First-principles data

## hexagonal Cl3 O1 Ta1 [P6₃/m, hexagonal]
HSE06 results
computed least direct gap: 4.43 eV

## cubic tricobalt tetraselenide
HSE06 results
computed least direct gap: 1.81 eV

## TlBaPbBiAsF5 [Pmn21]
HSE06 results
computed least direct gap: 0.69 eV

## RuIr2ZnGa2Ge2 [Pnn2]
r2SCAN results
computed least direct gap: 0.08 eV

## hexagonal Ge1 Si1 Sn2 [P6₃mc, hexagonal]
HSE06 results
computed least direct gap: 0.42 eV

## tetragonal Cr2 O5 Si1 [I4₁/amd, tetragonal]
HSE06 results
computed least direct gap: 4.91 eV

## hexagonal Hf2 O3 Zr1 [P-62m, hexagonal]
HSE06 results
computed least direct gap: 0.41 eV

## AlSi2P [R3m]
HSE06 results
computed least direct gap: 2.29 eV
density: 2.32 g/cm³
energy above competing phases: 78 meV/atom

## orthorhombic Cr1 Li1 Ni1 O8 P2 [Pmn2₁, orthorhombic]
r2SCAN+U results
computed least direct gap: 3.06 eV

## tetragonal Au2 Si1 Te4 Zn1 [I-4, tetragonal]
HSE06 results
computed least direct gap: 0.64 eV
density: 7.07 g/cm³
energy above competing phases: 36 meV/atom

## cubic Cu4 Se4 Ti1 [P-43m, cubic]
HSE06 results
computed least direct gap: 2.27 eV
density: 5.64 g/cm³
energy above competing phases: 6 meV/atom
measured: smallest direct gap 1.35 eV (cubic, Cu-disordered, powder, UV-Vis spectrophotometry)

## monoclinic S1 Te8 [C2, monoclinic]
HSE06 results
computed least direct gap: 0.66 eV

## orthorhombic Ba1 Se3 Zn2 [Pmn2₁, orthorhombic]
HSE06 results
computed least direct gap: 2.45 eV

## Lu3Au3Bi4 [I-43d]
HSE06 results
computed least direct gap: 0.86 eV

## monoclinic B2 Be1 O4 [Pc, monoclinic]
HSE06 results
computed least direct gap: 10.48 eV

## tetragonal Al1 Ga3 N4 [I-42m, tetragonal]
HSE06 results
computed least direct gap: 3.63 eV
computed band gap with spin-orbit coupling: 3.62 eV
density: 5.45 g/cm³
energy above competing phases: 14 meV/atom
measured: Al1 Ga3 N4 (alloy, P63mc): band gap 3.95 eV (film, 106 nm, 300 K, spectroscopic ellipsometry)